First-principles data

Compound & Symmetry & System & Theory & Average volume per atom [Å^3/atom] & measured \\
\hline
ordered PtSe₀.₇₅S₁.₂₅ & Pm, #6 & - & rVV10 & 20.9 & - \\
Ag6TeS6 & R-3m & - & SevenNet-0 (machine-learned potential) & 22.0 & - \\
Ga₆P₂As₃Sb & P-4m2, #115 & biaxially strained by +2% in the (001) plane & SevenNet-0 (machine-learned potential) & 24.0 & - \\
Sc₂CdO₄ & R3m, #160 & - & r²SCAN-L & 13.4 & - \\
BSiPN₄ & R3, #146 & - & DFT-HSE06 & 11.6 & - \\
CrNi₅ & P4/mmm, #123 & - & MACE-MPA-0 (machine-learned potential) & 11.0 & - \\
Mg2Zn2S3Se & Pm & - & PET-OMat-S (machine-learned potential) & 22.5 & - \\
Sr2BiI & R-3m & - & r²SCAN+D3(BJ)-ATM & 40.5 & - \\
BaAgZn₂ & R-3m, #166 & - & PET-OMAD-S (machine-learned potential) & 24.6 & - \\
BeH₂ (beryllium dihydride) & I-42d, #122 & -2.4% uniaxial deformation along [100] & DFT-PBEsol & 7.4 & unstrained BeH2 (Ibam): volume 8.09 Å³/atom (diffraction) \\
PbTe₂ & I4/mcm, #140 & - & GFN1-xTB (tight binding) & 27.7 & - \\
In₂AlP₂As & I-4m2, #119 & biaxially strained by -1.6% in the (001) plane & DFT (LDA) & 23.8 & - \\